Computed values

We ran r2SCAN+rVV10 on lithium aluminum telluride in #115 and found that its B0 is 34 GPa.
When CaHgO2 in R-3m is calculated with DD-RSH-CAM with spin-orbit coupling, the calculated difference between the lowest direct and fundamental band gaps (E_dir − Eg) in DD-RSH-CAM is 0.44 eV.
When Cu3Si4O10(OH)2 in P-1 is calculated with r2SCAN+U+rVV10, the calculated minimum direct band gap is 2.31 eV.
We ran HSE06 hybrid DFT on ilmenite sodium antimonate in #148 and found that its net magnetization is 0.00 μ_B/atom.
When Ac2MgHfTe6 in P21/c is calculated with r2SCAN+rVV10, the ρ_calc is 7.48 g/cc, the energy above the lowest-energy combination of other phases is 25 meV per atom and the cohesion energy is 4.56 eV atom⁻¹.
We ran r2SCAN meta-GGA on sodium zinc orthosilicate in #7 and found that its cell volume per atom is 12.5 Å^3/atom. In the lab, it shows a volume of 12.51 Å³/atom (diffraction).
When Rb4AsCl3 in #4 is calculated with r2SCAN+rVV10, the B0 is 17 GPa.
We ran HSE06 hybrid DFT on Al4Sb3As in P63mc and found that its calculated minimum direct band gap is 1.65 eV.
We ran r2SCAN meta-GGA on the (201) surface of Cs24Sn7As2Te23 in #1 (remark: may be polar) and found that its E_surf is 0.21 J/m2.
We ran r2SCAN+rVV10 on the (100) surface of TlO(OH) in Pnma and found that its IP is 7.12 eV.
When Ca10Al3Ti4Ta3Si10O50 in #2 is calculated with G0W0 with the Bethe-Salpeter equation (from r2SCAN), the calculated optical band gap (G0W0-BSE) is 4.28 eV and the calculated binding energy of the exciton associated with the optical gap is 1.28 eV.
We ran r2SCAN meta-GGA on Co3Ni2Pt4 in #12 and found that its maximum magnetic moment on an individual atom is 2.14 μB, its μ0M is 0.89 T, its spin polarization ratio at the Fermi energy (absolute value) is 66 % and its lowest energy among non-FM spin configurations, referenced to FM is 13 meV per magnetic atom.
We ran r2SCAN meta-GGA on the (114) surface of TiV2Ru2 in #139 and found that its E_surf is 2.99 J/m2.
When the (0001) surface of Zr15WO9N16 in R3 is calculated with GGA-PBEsol, the E_surf is 1.27 J/m2.
When the (001) surface of Ba4Sr2Ti2V3O16 in I4/mmm is calculated with r2SCAN meta-GGA (remark: on (001), O next to Sr, H to O and Sr), the r2SCAN activation energy for dissociation of adsorbed H2O is 0.06 eV and the TS energy for H2O bond scission calculated with the r2SCAN meta-GGA is -0.84 eV.
We ran r2SCAN+rVV10 on BaCdSiSe4 in #43 and found that its ρ_calc is 4.83 g/cc, its energy above the lowest-energy combination of other phases is -10 meV per atom and its cohesion energy is 3.92 eV atom⁻¹.
When Na2Sr3LaCuZn4Si5 in #186 is calculated with r2SCAN+rVV10, the E_form is -0.44 eV atom⁻¹.
When bismuth niobate in #15 is calculated with r2SCAN meta-GGA, the cell volume per atom is 13.2 Å^3/atom. In the lab, BiNbO4 (P-1) shows a volume of 13.55 Å³/atom (diffraction).
We ran r2SCAN+rVV10 on CaBiO2Cl in #11 and found that its cell volume per atom is 18.4 Å^3/atom.
When Y4N2Te3 in #12 is calculated with r2SCAN meta-GGA, the ρ_calc is 5.37 g/cc, the energy above the lowest-energy combination of other phases is 39 meV per atom and the cohesion energy is 5.44 eV atom⁻¹.
We ran r2SCAN meta-GGA on ThAu2InAl in #62 and found that its ρ_calc is 11.60 g/cc, its energy above the lowest-energy combination of other phases is 64 meV per atom, its cohesion energy is 4.38 eV atom⁻¹ and its total density of states (TDOS) at EF is 0.50 per eV per atom.
We ran r2SCAN meta-GGA on the (011) surface of NiPdCuIn in #47 (no spin) and found that its work function φ is 4.37 eV.
We ran r2SCAN meta-GGA on the (11-21) surface of LuNi2Al3 in #191 (no spin) and found that its work function φ is 4.26 eV.
When Cs9PTe3 in Pm-3m is calculated with G0W0@r2SCAN (with r2SCAN's spin-orbit coupling added), the calculated smallest direct gap from G0W0 with spin-orbit coupling is 1.56 eV and the calculated ΔEg (direct minus fundamental, SOC-corrected G0W0) is 0.00 eV.
When HfPo2 in #71 is calculated with r2SCAN+D4, the net magnetization is 0.00 μ_B/atom.
When Cs2C14Te3 in #2 is calculated with r2SCAN+rVV10, the cell volume per atom is 20.5 Å^3/atom.
We ran r2SCAN meta-GGA on MgWN2 in P-6m2 and found that its B0 is 277 GPa.
When cesium ditungstate in #2 is calculated with G0W0@r2SCAN (with r2SCAN's spin-orbit coupling added), the calculated smallest direct gap from G0W0 with spin-orbit coupling is 7.54 eV and the calculated ΔEg (direct minus fundamental, SOC-corrected G0W0) is 0.08 eV.
When Zn7Sb16TeF64 in C2/m is calculated with rev-vdW-DF2, the ρ_calc is 4.66 g/cc and the energy above the lowest-energy combination of other phases is 48 meV per atom.
We ran r2SCAN meta-GGA on Na2Ba3Ca5B6N12 in P-1 and found that its E_form is -1.25 eV atom⁻¹.
We ran r2SCANh on LaY8Al15N24 in #1 (no spin) and found that its ρ_calc is 4.32 g/cc.
When the (010) surface of YRh2B2 in #70 is calculated with r2SCAN meta-GGA, the work function φ is 4.26 eV.